Calculated properties

Compound & Symmetry & Case & lab value & Theory & Remark & Mean electron mass [electron masses] \\
\hline
cubic cadmium selenide & F-43m & (110) in-plane biaxial strain of +2.4% & CdSe (F-43m): electron mass = 0.119 m_e (film, doped, 10.5 nm, 4.2 K, cyclotron resonance) & HSE12s & - & 0.12 \\
AlCdCl5 & Immm & - & - & r2SCAN meta-GGA & - & 0.29 \\
Bi2Te3 & C2 & - & Bi2Te3 (tetradymite, R-3m): electron mass = 0.58 m_e (density-of-states) & rev-vdW-DF2 & doubtful: the gap is so narrow that the bands may be inverted & 0.08 \\
PtAgTlF6 & P312 & - & - & HSE06 hybrid DFT & - & 1.42 \\
Sr2AlNbO6 & Fm-3m & +2.4% uniaxial strain along [111] & - & DFT (PBEsol) & doubtful: the result may have an error that comes from the set-up or the analysis & 0.86 \\
TiZrSr2O6 & C2/m & - & - & DFT (PBEsol) & - & 0.70 \\
Sn4H8N2S2 & C2/c & +2% (001) biaxial strain, out-of-plane dimension fixed & - & r²SCAN+rVV10 & - & 0.69 \\
PtLa4O8 & Cmmm & - & - & DFT (PBEsol) & - & 0.58 \\
Cd4Rb3CsO2S4 & P1 & - & - & DFT (PBEsol) & - & 0.24 \\
Ga2Si2O7 & C2/m & -3.6% axial strain along [001] at fixed cross-section & - & DFT-LDA & - & 0.40 \\
AuLaO2 & Pnnm & (010) in-plane biaxial strain of +0.5% & - & optB88-vdW & - & 0.45 \\
InAl2N3 & Amm2 & - & - & DFT (PBEsol) & - & 0.20 \\
SnGa2ZnO6 & R3 & uniaxial strain ε = +3% along [11-20] & - & r2SCAN meta-GGA & - & 0.22 \\
Na3ClI2 & Imm2 & - & - & TASK & - & 0.44 \\
In5AlAs2P4 & P1 & -0.5% biaxial strain in the (010) plane & - & DFT (PBEsol) & - & 0.06 \\
ZrLiNO & Pmmn & - & - & r²SCAN-L & - & 0.74 \\
Al4GaNP4 & Imm2 & -1% uniaxial strain along [001] & - & PBEsol+D3(BJ) & - & 0.20 \\
Al4Ga2P3Sb3 & P-4m2 & (001) in-plane biaxial strain of -2.4% & - & HSE12s & - & 0.27 \\
hcp argon & - & under 1 GPa pressure & Ar (solid, Fm-3m) at ambient pressure: electron mass = 0.5 m_e (from Wannier series of Xe impurity, impurity exciton spectra) & r²SCAN+D3(BJ) & - & 0.52 \\
strontium titanate & Amm2 & with the lattice vectors of BaTiO3 & SrTiO3 (Pm-3m): electron mass = 1.5 mₑ (a cyclotron mass, at a low temperature, by quantum oscillations, on electron-doped single crystals) & MGGAC & - & 0.86 \\
zinc oxide & P3m1 & - & ZnO (wurtzite, P63mc): electron mass = 0.28 m_e (isotropic) & mBJ & - & 0.33 \\
MoLiK2O3F3 & R3 & - & - & r2SCAN meta-GGA & - & 3.24 \\
ZnSnO2 & P21/m & - & - & DFT-LDA & - & 0.36 \\
C3S8 & P-1 & - & - & GAM & - & 2.28 \\